Simulation summary

## CuV₂O₆ (copper metavanadate) (No. 2), -2.4% biaxial strain in (001), no Poisson relaxation
rMS-RPBEl results
largest atomic spin magnetic moment: 0.642 Bohr magnetons
experimental value: unstrained CuV2O6 (triclinic, P-1): ordered moment = 0.7 μB (for Cu, 0 K, powder neutron diffraction with NMR extrapolation)

## FeCl₃ (ferric chloride), 2D sheet
LDA results
remark: not the ground state
largest atomic spin magnetic moment: 3.730 Bohr magnetons

## rutile VO2 (P42/mnm), spins parallel
PBEsol results
largest atomic spin magnetic moment: 1.011 Bohr magnetons
density of states within about 0.4 eV of the Fermi energy: 0.546 states/eV per atom
near-EF spin polarization: 69.47 %

## CuNiCl3I (P1)
HSE06 results
remark: not the ground state
largest atomic spin magnetic moment: 1.652 Bohr magnetons

## MnMg₃O₄ (No. 47), (010) plane strained biaxially by -0.8%
HSE06 results
largest atomic spin magnetic moment: 4.354 Bohr magnetons

## Ta₂NiBr₁₂ (No. 2)
PBEsol results
largest atomic spin magnetic moment: 1.302 Bohr magnetons

## AuMnSe₄ (No. 10), UUD spin structure
HSE12s results
largest atomic spin magnetic moment: 4.032 Bohr magnetons

## RuAg₃F₇ (No. 8)
TASK results
largest atomic spin magnetic moment: 1.590 Bohr magnetons

## M'-gadolinium tantalate
optB88-vdW+U+SOC results
largest atomic spin magnetic moment: 6.795 Bohr magnetons
magnitude of the largest atomic orbital magnetic moment: 0.009 Bohr magnetons

## Hf₂V₂O₇ (No. 12)
HSE06 results
largest atomic spin magnetic moment: 1.879 Bohr magnetons

## Cd3Dy (I4/mmm), +1.2% uniaxial strain along [110]
PBEsol results
remark: doubtful: the cells may differ in a second way, such as a distortion that only some of them made, so their differences needn't come from the stated change
largest atomic spin magnetic moment: 4.536 Bohr magnetons

## MnSrSb₂ (No. 129), (001) plane strained biaxially by +1.5%
PBEsol results
largest atomic spin magnetic moment: 3.573 Bohr magnetons
ΔE vs. the undeformed cell: 3.451 meV atom⁻¹
direction-averaged in-plane stress σip (positive for tension): 1.410 GPa
experimental value: unstrained MnSrSb2 (orthorhombic Pnma): ordered moment = 4 μB (single crystal, for Mn, 80 K, single-crystal neutron diffraction)

## Gd₃CdO (No. 166), uniaxial strain ε = -3% along [0001]
HISS results
largest atomic spin magnetic moment: 7.071 Bohr magnetons

## CuFeCoSnGe (Pmma), spins 90° spiral
HSE06 results
largest atomic spin magnetic moment: 2.664 Bohr magnetons

## RuLuBa₂O₆ (No. 225), R3̄ before relaxation
PBEsol results
remark: not the ground state
largest atomic spin magnetic moment: 1.838 Bohr magnetons
relative energy vs. the Fm3̄m polymorph: -0.01 meV atom⁻¹
experimental value: ordered moment = 2.43 μB (for Ru, with the magnetic form factor of Zr⁺, at 5 K, by neutron diffraction, on a powder)

## CrBO₄ (No. 82)
HSE06 results
largest atomic spin magnetic moment: 1.052 Bohr magnetons
median energy of optical excitations: 6.994 eV

## Mn2SeTe (Pmmn), +1% biaxial strain in the (001) plane
HSE06 results
remark: not the ground state
largest atomic spin magnetic moment: 4.572 Bohr magnetons

## MoPO5 (C2/c), at 2 GPa
PBEsol results
largest atomic spin magnetic moment: 0.846 Bohr magnetons

## VTiHf₂O₈ (No. 25), at a pressure of 4.5 GPa
LDA+U results
largest atomic spin magnetic moment: 0.989 Bohr magnetons

## Cu₂EuBaSe₂F₂ (No. 99)
mBEEF results
largest atomic spin magnetic moment: 6.745 Bohr magnetons

## CrMn₂ZnO₆ (No. 146)
HSE06 results
largest atomic spin magnetic moment: 3.600 Bohr magnetons

## Mn₂BaF₆ (No. 162), UUD spin structure
HSE06 results
largest atomic spin magnetic moment: 4.641 Bohr magnetons
energy relative to the solution from a ferromagnetic initial guess: -0.070 meV per Mn atom

## TaMo₂VSe₈ (No. 156), uniaxial strain ε = +1.5% along [112̄0]
HSEsol results
largest atomic spin magnetic moment: 1.315 Bohr magnetons

## AgFeS₂ (silver iron sulfide) (No. 82)
AK13 results
largest atomic spin magnetic moment: 3.561 Bohr magnetons